Calculated properties

crystal  symmetry  system  functional  remark  result  experiment
PZT 50/50 (Pb2ZrTiO6)  Pm  neutral H_{i}, 30-atom simulation cell  r2SCANh  doubtful  calculated widest gap near the Fermi level 2.727 eV; net spin moment of the cell 0.999 μB; largest spin moment on one atom 0.528 μB  -
GeSi5N8  I-4  Ga substituting for Si (site 2 of 2), 1 in 10  RPBE  -  calculated widest gap near the Fermi level 3.501 eV; calculated gap between filled and empty levels 0.000 eV  -
wolframite InTaO4  P2/c  neutral O vacancy (next to 1 In and 2 Ta), 24-atom cell  r2SCAN+D3(BJ)  -  calculated widest gap near the Fermi level 2.566 eV; calculated gap between filled and empty levels 2.566 eV  -
LiGe2N3  Cmc21  Sb_{Ge}, substitution level 1/12  HSE06+D3(BJ)  -  calculated widest gap near the Fermi level 2.263 eV; calculated gap between filled and empty levels 0.917 eV; net spin moment of the cell 0.996 μB; largest spin moment on one atom 0.229 μB  undoped LiGe2N3 (Cmc21): band gap 4.16 eV
β-silicon nitride  -  Ga_{Si}, substitution level 1/12  PW91  -  calculated widest gap near the Fermi level 4.114 eV; calculated gap between filled and empty levels 0.000 eV  undoped Si3N4 (amorphous): band gap 5.0 eV (approximate value)
BaFe2TiO6  R3  Ta_{Ti}, substitution level 1/4  PBE  -  calculated widest gap near the Fermi level 0.810 eV; calculated gap between filled and empty levels 0.000 eV  -
Cd7ZnSe8  P3m1  -  PBEsol  -  calculated widest gap near the Fermi level 0.531 eV; calculated gap between filled and empty levels 0.531 eV  -
HgZnS2  P3m1  Ga substituting for Hg, 25% Ga  PBE  -  calculated widest gap near the Fermi level 0.692 eV; calculated gap between filled and empty levels 0.000 eV  -
RbNa2BO3  Pmmn  Ge_{B}, substitution level 1/4  HSE06@PBE  -  calculated widest gap near the Fermi level 1.829 eV; calculated gap between filled and empty levels 1.802 eV; net spin moment of the cell 1 μB; largest spin moment on one atom 0.133 μB  -
AlInGa2S6  R3  neutral In_{Ga} (site 1 of 2), 30-atom simulation cell  r2SCAN  doubtful  calculated widest gap near the Fermi level 1.885 eV; calculated gap between filled and empty levels 1.885 eV  -
PbSn3O8  Cmmm  -  vdW-DF-cx  -  calculated widest gap near the Fermi level 0.511 eV; calculated gap between filled and empty levels 0.174 eV  -
CdZnSn2O6  R3  -  PBEsol  -  calculated widest gap near the Fermi level 1.201 eV; calculated gap between filled and empty levels 1.201 eV  -
Ge2SSe3  C2  -  r2SCAN+rVV10  -  calculated widest gap near the Fermi level 2.099 eV; calculated gap between filled and empty levels 2.099 eV  -
In2SeS  R3m  -  optB86b-vdW  -  calculated widest gap near the Fermi level 0.518 eV; calculated gap between filled and empty levels 0.518 eV  -
HfSSe  -  neutral S-on-Se antisite in a sheet, 36-atom cell  LDA  -  calculated widest gap near the Fermi level 0.663 eV; calculated gap between filled and empty levels 0.663 eV  -
AlB2P3  P3m1  -  r2SCAN+D3(BJ)  -  calculated widest gap near the Fermi level 0.486 eV; calculated gap between filled and empty levels 0.486 eV  -
WMoS2Se2  P3m1  Te_{Se} (site 1 of 4), substitution level 1/16  PBE+D3(BJ)  -  calculated widest gap near the Fermi level 0.664 eV; calculated gap between filled and empty levels 0.664 eV  WMoS2Se2 (alloy, P63/mmc): optical gap 1.74 eV (nanostructure, UV-Vis absorbance)
bismuth pentafluoride (BiF5)  I4/m  neutral V_{F} (1-fold site), 24-atom simulation cell  HSE06@PBE  -  calculated widest gap near the Fermi level 3.441 eV; calculated gap between filled and empty levels 1.482 eV; net spin moment of the cell 1 μB; largest spin moment on one atom 0.212 μB  -
silicon carbide (SiC)  I-4m2  Bi_{Si}, doped at 1 in 16, biaxially strained by +0.5% in the (001) plane  LDA  -  calculated widest gap near the Fermi level 1.360 eV; calculated gap between filled and empty levels 0.000 eV  undoped SiC (4H, P63mc): band gap 3.25 eV (indirect)
zinc silicon nitride (ZnSiN2)  R3m  biaxially strained by -1.2% in the ordered crystal's own (0001) plane  PBEsol0  -  calculated widest gap near the Fermi level 2.822 eV; calculated gap between filled and empty levels 2.822 eV  -
SnPtS2Se2  P3m1  -  PBE  -  calculated widest gap near the Fermi level 0.423 eV; calculated gap between filled and empty levels 0.423 eV  -
SiGe3O8  C2  neutral Ge_{i}, 24-atom simulation cell  WC  -  calculated widest gap near the Fermi level 2.545 eV; calculated gap between filled and empty levels 2.545 eV  -
GeSi7  Amm2  -  r2SCAN  -  calculated widest gap near the Fermi level 0.729 eV; calculated gap between filled and empty levels 0.729 eV  -
2H-tungsten disulfide  -  -  vdW-DF-cx  -  calculated widest gap near the Fermi level 0.994 eV; calculated gap between filled and empty levels 0.994 eV  band gap 1.4 eV (indirect, bulk)
ScGaAl2O6  R3  neutral Al vacancy (site 1 of 2), 40-atom cell  PBE  -  calculated widest gap near the Fermi level 3.819 eV; calculated gap between filled and empty levels 0.000 eV  -
Cd4SSe3  P3m1  -  vdW-DF-C09  -  calculated widest gap near the Fermi level 0.646 eV; calculated gap between filled and empty levels 0.646 eV  -
WMoS3Se  P3m1  -  PBE  -  calculated widest gap near the Fermi level 0.401 eV; calculated gap between filled and empty levels 0.401 eV  -
MgScGaO4  R3m  Au_{Mg}, substitution level 1/4  PBEsol  -  calculated widest gap near the Fermi level 0.969 eV; calculated gap between filled and empty levels 0.000 eV  -
SnSiC2  P3m1  Pb_{Sn} (site 2 of 3), substitution level 1/12  HSE06@PBE  -  calculated widest gap near the Fermi level 1.726 eV; calculated gap between filled and empty levels 1.726 eV  -
Ga4Se3S  P3m1  Si substituting for Ga (site 3 of 4), 1 in 16  PBE+D3(BJ)  -  calculated widest gap near the Fermi level 0.755 eV; calculated gap between filled and empty levels 0.000 eV  -
SnSi3O8  Immm  neutral Si vacancy (site 1 of 2), 36-atom cell  BLYP+D3  -  calculated widest gap near the Fermi level 3.377 eV; calculated gap between filled and empty levels 0.000 eV  -
spinel zinc gallate  -  Al_{Ga}, substitution level 1/8  PBE  -  calculated widest gap near the Fermi level 2.481 eV; calculated gap between filled and empty levels 2.481 eV  -